Simulation summary

We ran HSE06 hybrid DFT on Ca₂SiGeO₆ (Fm3̄m, #225) and found that its E_f is -2.58 eV/atom. We ran HSE06 hybrid DFT on RaPdO2 (Cmcm) and found that its E_f is -1.61 eV/atom. When SrAlSi2 (P-3m1) is calculated with DFT (PBEsol), the E_f is -0.34 eV/atom. We ran r2SCAN+D3(BJ) on BiSeI (Pnma) (remark: doubtful: it includes the strain energy of another functional's geometry) and found that its E_f is -0.61 eV/atom. When it is measured, the formation enthalpy is -103 kJ/mol (at 298 K, by electromotive force measurements). We ran optB86b-vdW on Li₂PbGeSe₄ (I4̄2m, #121) (remark: doubtful: it includes the strain energy of another functional's geometry) and found that its E_f is -0.74 eV/atom. We ran SCAN on A15 Nb3Ga (Pm-3n) (remark: doubtful: it includes the strain energy of another functional's geometry) and found that its E_f is -0.27 eV/atom. When a freestanding sheet of germanium monoxide (GeO) (Pmn2₁, #31) (1 ML) is calculated with DFT-LDA (remark: doubtful: it includes the strain energy of another functional's geometry), the E_f is -1.30 eV/atom. When TiNbAu₈ (P4/m, #83) is calculated with r2SCAN meta-GGA, the E_f is -0.18 eV/atom. When InSbO3 (R3m) is calculated with DFT-LDA (remark: doubtful: it includes the strain energy of another functional's geometry), the E_f is -1.70 eV/atom. We ran PET-OMat-S (machine-learned potential) on Sc₂RhGa₃ (P6₃/mmc, #194) and found that its E_f is -0.73 eV/atom. When DyNiIn₂ (Cmcm, #63) is calculated with MACE-MPA-0 (machine-learned potential), the E_f is -0.44 eV/atom. When Ti₂CoNi₃Al₁₀ (Amm2, #38) is calculated with HSE06 hybrid DFT, the E_f is -0.56 eV/atom.